DFT results

crystal; symmetry; system; theory; result; lab value
MgSc2O4; Imma; -; r2SCAN; "theoretical density 3.59 g/cm^3; cohesive energy 6.41 eV atom⁻¹"; -
ordered CdTe0.25Se0.75; Pmm2; -; perturbation theory (r2SCAN); AMSET input high-frequency relative permittivity 6.9; -
K2InAlSn4; Cc; temperature: 900, bands: hse06, carriers: electrons, doping: 19; strained cells' stresses (r2SCAN+rVV10); AMSET input longitudinal modulus 75 GPa; -
CaSc2O4; Pnma; -; HSE06; lattice thermal conductivity along the most conductive direction at room temperature from the Boltzmann transport equation with HSE06 11.02 W/m-K; -
CaCuP3; P212121; -; HSE06; calculated direct band gap 1.74 eV; -
C11b NbSi2; -; -; r2SCAN; average volume per atom 15 Å3/atom; NbSi2 (P6222): volume = 14.60 Å³/atom (diffraction)
Na3BiSb2Se6; P-1; -; r2SCAN; "theoretical density 5.10 g/cm^3; decomposition energy (negative if stable) 19 meV atom⁻¹; cohesive energy 2.92 eV atom⁻¹"; -
In2WN4; Fd-3m; -; an optimally tuned hybrid (PBE-based, with a spin-orbit correction); calculated difference between the minimum direct gap and the fundamental gap with the optimally tuned hybrid functional 0.59 eV; -
inverse perovskite Ti3InN; -; -; r2SCAN; average volume per atom 15 Å3/atom; -
marcasite-type RuTe2; -; carriers: electrons; a model fitted to full electron-phonon transport (PBEsol, on bands fitted to HSE06's, with spin-orbit coupling); maximum n-type power factor (direction-averaged, from a model fitted to full matrix elements) 17 μW/(cm K²); -
Hg2SbI; I-42d; -; r2SCAN+rVV10; magnetic moment 0.0 μ_B/atom; -
CaSiTeO6; P312; temperature: 300; Boltzmann equation in r2SCAN; "average κL (r2SCAN, 300 K) 13.5 W/m-K; lowest directional κL at room temperature (r2SCAN, phonon BTE) 6.06 W/m-K; κph anisotropy ratio (max/min, 300 K, r2SCAN-BTE) 2.84; mean fractional phonon linewidth at room temperature from r²SCAN Boltzmann transport calculations 0.86 %; r2SCAN BTE coherent share of κ_lat at room temperature 1.24 %"; -
Ba2CuTeO6; Cmc21; -; r2SCAN+U; formation energy -2.1 eV atom⁻¹; -
Y8Pt8O27; Pmm2; -; DD-r2SCANH with spin-orbit coupling; calculated electronic band gap 1.2 eV; -
NH4Na2Tl3Be2InAlF14; P1; -; r2SCAN; formation energy -2.5 eV atom⁻¹; -
Bi4Sc2In6Ga4O21; Cm; -; r2SCAN; formation energy -1.9 eV atom⁻¹; -